Calculated properties

rVV10 predicts that lead tin sulfide (PbSnS2) (Amm2) ((001) in-plane biaxial strain of +1%) has a harmonic mean of the directional hole effective masses of 0.238 m_e, a strain energy E_s of 1.903 meV per atom and a direction-averaged in-plane stress σ_ip (positive for tension) of 1.146 GPa.

r2SCAN predicts that rutile tin(IV) oxide ((100) in-plane biaxial strain of +1.5%) has an average volume per atom of 12.2 Å3/atom. As measured, unstrained SnO2 (P42/mnm) has a volume of 11.91 Å³/atom (diffraction).

vdW-DF2 predicts that Zr2B3 (Cmcm) (+2% uniaxial strain along [001], other dimensions held) has an average DOS within approximately ±0.2 eV of the Fermi level of 0.388 states/eV per atom.

LDA gives MoSe2 (molybdenum(IV) selenide) (P-6m2) (0.5 GPa) a harmonic mean of the directional hole effective masses of 1.204 m_e. As measured, MoSe2 (phase not stated) has a hole mass of 0.75 m_e (monolayer, spin-resolved, heavier of two spin-split valence bands).

PBEsol gives indium aluminum sulfide (InAlS3) (R3c) ((0001) in-plane biaxial strain of +1%) a perpendicular strain ε_⊥ along the (0001) normal of -0.748 %.

WC predicts that NaSbV4O12 (P-1) ((001) in-plane biaxial strain of +1%) has a theoretical smallest direct gap of 1.549 eV.

PBEsol predicts that sodium gallium hydride (Na2GaH5) (P4/mmm) has a min. optical phonon freq. at Γ (imag. as negative) of -315.0 cm^-1.

MACE-MPA-0 (machine-learned potential) predicts that tantalum tin germanide (Ta3SnGe5) (C2) has a G_VRH of 100.1 GPa, a VRH Young's modulus of 254.6 GPa, a ν_VRH of 0.271, an aggregate compressional wave velocity V_P of 5.351 km/s, a polycrystalline transverse sound velocity of 2.998 km/s and a Debye temperature derived from elastic moduli of 386.6 K.